Calculated properties

compound & symmetry & case & observed & functional & remark & result \\
\hline
PtZr$_{3}$Hf$_{3}$Sb$_{2}$ & P-62m, no. 189 & - & - & PET-MAD-S 1.6 (machine-learned potential) & - & isotropic shear modulus μ (Hill approximation) 54.37 GPa; VRH Young's modulus 140.8 GPa; elastic tensor component C$_{11}$ 195.2 GPa; elastic tensor component C$_{12}$ 80.42 GPa; elastic tensor component C$_{13}$ 86.77 GPa; elastic tensor component C$_{33}$ 141.2 GPa \\
CuGeAsSe & R3m, no. 160 & - & - & OFR2 & - & density of electronic states g(E) within roughly 0.2 eV on either side of the Fermi level 0.160 states/eV per atom; ⟨v$_{F}$⟩ 3.987 10⁵ m/s \\
ZrVSe4 & P2/m & - & - & vdW-DF-C09 & - & net magnetic moment μ 0.19 μ_B/atom \\
rhombohedral FeLaO$_{3}$ & R-3c, no. 167 & +2% uniaxial strain along [11-20] & - & SevenNet-0 (machine-learned potential) & doubtful: the cells may differ in a second way, such as a distortion that only some of them made, so their differences needn't come from the stated change & E$_{strain}$ 3.690 meV/atom \\
NbCuO$_{3}$ & P2$_{1}$/c, no. 14 & -0.8% biaxial strain in the (100) plane & unstrained NbCuO3 (C2/m): band gap 2.0 eV & HSE06 & - & computed VBM–CBM gap 1.83 eV \\
Bi$_{2}$Ga$_{5}$AsSb$_{2}$ & I-4m2, no. 119 & - & - & PET-OMat-S (machine-learned potential) & - & isotropic shear modulus μ (Hill approximation) 25.80 GPa; VRH Young's modulus 63.98 GPa; elastic tensor component C$_{11}$ 79.29 GPa; elastic tensor component C$_{12}$ 15.05 GPa; elastic tensor component C$_{13}$ 29.14 GPa; elastic tensor component C$_{33}$ 63.54 GPa \\
Zr6FeCu5 & Immm & on the lattice of Zr6FeCd5 & - & HSE06 & - & net magnetic moment μ 0.27 μ_B/atom \\
V$_{3}$S$_{2}$Te$_{4}$ & P3m1, no. 156 & no spin & - & r²SCAN+rVV10 & doubtful: it includes the strain energy of another functional's geometry & ΔE with respect to the FM-initialized state 155.4 meV per V atom \\
PtCo$_{4}$Rh$_{3}$ & Pmm2, no. 25 & - & - & PBEsol+DMFT & - & maximum long-time d-shell magnetic moment in the paramagnetic phase 1.123 μ_B; max. d-shell μ$_{inst}$ 1.764 μ_B; mass enhancement m*/m 2.277 \\
In$_{2}$Pd$_{2}$Au$_{7}$ & Immm, no. 71 & - & - & r²SCAN & - & ρ$_{calc}$ 14.96 g cm⁻³; ⟨d$_{NN}$⟩ 2.818 angstrom; lattice parameter a 4.127 angstrom; b-axis length 7.767 angstrom; length of lattice vector c 12.61 angstrom; avg. NN distance at the Pd site (12 neighbors) 2.902 angstrom \\
Fe3Co2Pt & P-3m1 & - & - & revTPSS & - & density of electronic states g(E) within roughly 0.2 eV on either side of the Fermi level 1.096 states/eV per atom; spin polarization near the Fermi level -72.48 %; largest local spin magnetic moment μ$_{spin}$ 2.911 μ_B \\
B19 PtV & - & - & - & TM & doubtful: the cell isn't fully relaxed & ΔE$_{f}$ -0.55 eV atom⁻¹ \\
FeMnRb$_{2}$C$_{6}$N$_{6}$ & Fm-3m, no. 225 & -0.5% uniaxial strain along [111] & - & AM05 & - & density of electronic states g(E) within roughly 0.4 eV on either side of the Fermi level 0.269 states/eV per atom; spin polarization near the Fermi level -88.70 %; largest local spin magnetic moment μ$_{spin}$ 0.871 μ_B \\
Al$_{2}$InB$_{2}$Sb$_{4}$As & Imm2, no. 44 & - & - & LAK & doubtful & conduction-band effective mass 0.20 m0 \\
BiSc$_{4}$Se$_{3}$ & Pmmm, no. 47 & - & - & PET-OMat-S (machine-learned potential) & without LO-TO splitting & highest-frequency Γ mode without LO–TO splitting 263 cm⁻¹ \\
ZnGeO$_{3}$ & Amm2, no. 38 & - & - & SOGGA & - & mean atomic volume 14.2 Å3/atom \\